Computed values

Q: What does PBEsol give for Ni$_{2}$SSe(11$\bar{2}$0) surface (P$\bar{6}$m2, No. 187) (7.0 Å thick layer)?
A: The average DOS within approximately ±0.2 eV of the Fermi level is 1.081 states/eV per atom.

Q: What does LDA give for a neutral selenium vacancy defect in GeSb$_{2}$SeTe$_{3}$ (R3m, No. 160) (28-atom simulation cell)?
A: The theoretical E$_{LUMO}$ − E$_{HOMO}$ is 0.175 eV.

Q: What does PBEsol give for Cd$_{2}$MgO$_{4}$Zn (Amm2, No. 38)?
A: The mean interatomic distance between cadmium and its 4 nearest neighbouring atoms is 2.190 angstrom.

Q: What does PBEsol give for a slab model of the (0001) surface of Cu$_{3}$Sn (ca. 8 Å thick, outermost tin exchanged for iridium)?
A: The average nearest-neighbor distance is 2.564 angstrom, the separation of the outermost nuclei along the surface normal is 6.363 angstrom and the nearest-neighbour distance from a substitution site to the rest of the slab is 2.544 angstrom.

Task: estimate the PET-OMAD-S (machine-learned potential) result for Cd$_{3}$Na$_{2}$S$_{3}$Se (R3m, No. 160).
Answer: Voigt–Reuss–Hill shear modulus 13.99 GPa, Young's modulus (Voigt–Reuss–Hill average) 37.50 GPa, maximum zone-centre phonon frequency ω$_{max}$ of the modelled cell 327.4 cm-1 and mixing energy relative to Na$_{2}$Cd$_{3}$S$_{4}$ and Na$_{2}$Cd$_{3}$Se$_{4}$ in the P$\bar{4}$3m structure 0.238 meV/atom

Q: What does PBE give for pyrite-type IrTe$_{2}$?
A: The unit-cell parameter a is 6.541 angstrom, the volumetric mass density is 10.62 g/cm³, the average nearest-neighbor distance is 2.697 angstrom and the separation of the closest pair of atoms is 2.697 angstrom.
In the lab, IrTe2 (Pa-3) shows a = 6.432 Å (powder). In the lab, IrTe2 (P-3m1) shows a density of 10.3 g/cm³ (X-ray density).

Task: estimate the LDA result for a 2D form of HfS$_{2}$Sn$_{3}$Te$_{6}$.
Answer: average DOS within approximately ±0.4 eV of the Fermi level 0.372 states/eV per atom

Q: What does PBEsol give for a substitutional Sn impurity at the Sb site (SnSb) (next to 2 Al and 2 In) in ordered In0.5Ga0.25Al0.25Sb (P-4m2, no. 115) (doped with 12.5% tin)?
A: The unit-cell parameter a is 4.441 angstrom, the c-axis lattice parameter is 12.85 angstrom, the average bond length at the dopant site (4 nearest neighbors) is 2.727 angstrom and the lattice volume change on a per-atom basis is 0.026 %.

Q: What does HSE06@PBE give for the (100) surface of ZrO2 (P42/nmc) (5.4 Å film)?
A: The theoretical direct band gap is 4.390 eV.
Experimentally, ZrO2 (tetragonal, P42/nmc) has a smallest direct gap of 5.87 eV (film, nanostructure, 5 nm layers in Al2O3 nanolaminate, Al2O3 absorption subtracted, optical transmission and reflection).

Task: estimate the PBEsol result for a neutral Fe vacancy in FePd (P63/mmc) (36-atom cell).
Answer: average DOS within approximately ±0.4 eV of the Fermi level 0.980 states/eV per atom, spin polarization around the Fermi energy -61.91 %, M$_{tot}$ per cell 54.41 μ_B and maximum local spin moment 2.909 μ_B

Task: estimate the HSE06@PBE result for hexagonal GeO$_{2}$(0001) surface (5.7 Å thick layer).
Answer: theoretical E$_{gap}$ 3.9 eV
In the lab, bulk GeO2 (hexagonal, quartz type, P3121) shows a band gap of 6.6 eV.

Task: estimate the LDA result for Pb substituting for Al (site 3 of 5) in WMoAl10 (P312) (1 in 30).
Answer: substitutional energy 2.1 eV

Task: estimate the HSE06@PBE result for the (11-20) surface of wurtzite InP (P63mc) (4.2 Å film).
Answer: E$_{vac}$ − E$_{CBM}$ 3.3 eV
Measurements on InP (cubic, F-43m) find an electron affinity of 4.4 eV.

Q: What does PBEsol give for CGe$_{3}$Si$_{2}$Sn$_{2}$(010) surface (Cm, No. 8) (3.9 Å thick layer)?
A: The electron work function is 4.5 eV.

Task: estimate the PBE result for Ge$_{3}$N$_{8}$Si$_{3}$ (R$\bar{3}$m, No. 166).
Answer: average volume per atom 9 Å3/atom

Task: estimate the LDA result for a sheet of Ti2N2ClBr (R3m) (2 layers).
Answer: theoretical E$_{gap}$ 0.3 eV

Q: What does HSEsol give for a substitutional chlorine impurity at the oxygen site (site 2 of 2) in a sheet of Br$_{2}$MoO$_{2}$ (Cl doping level: 12.5%)?
A: The E$_{vac}$ − E$_{CBM}$ is 6.3 eV.

Task: estimate the PBE result for monoclinic AlGaO$_{3}$(100) surface (C2/m, No. 12) (5.8 Å thick layer) (remark: doubtful: it includes the strain energy of another functional's geometry).
Answer: E$_{surf}$ 0.6 J/m²

Q: What does PBE+D3(BJ) give for HfTiSSe3 (Pm)?
A: The average DOS within approximately ±0.4 eV of the Fermi level is 0.233 states/eV per atom.

Task: estimate the r2SCAN result for GePd$_{2}$Si(010) surface (Pmc2$_{1}$, No. 26) (12.3 Å thick layer).
Answer: average DOS within approximately ±0.2 eV of the Fermi level 0.404 states/eV per atom

Task: estimate the PBEsol result for PbS$_{2}$Sn(110) surface (P4/mmm, No. 123) (11.8 Å thick layer).
Answer: E$_{vac}$ − E$_{CBM}$ 3.3 eV

Task: estimate the PET-MAD-S 1.6 (machine-learned potential) result for the (100) surface of W2MoSi6 (C2/m) (17.8 Å film).
Answer: E$_{surf}$ 2.5 J/m²

Task: estimate the PBEsol result for Sb substituting for Mn (site 2 of 2) in Ca2Mn3O8 (C2/m) (1 in 6).
Answer: theoretical largest energy gap near the Fermi level 0.612 eV and theoretical E$_{LUMO}$ − E$_{HOMO}$ 0.000 eV

Task: estimate the r2SCAN result for a 2D form of S$_{2}$Se$_{3}$TeTi$_{3}$.
Answer: average DOS within approximately ±0.4 eV of the Fermi level 0.241 states/eV per atom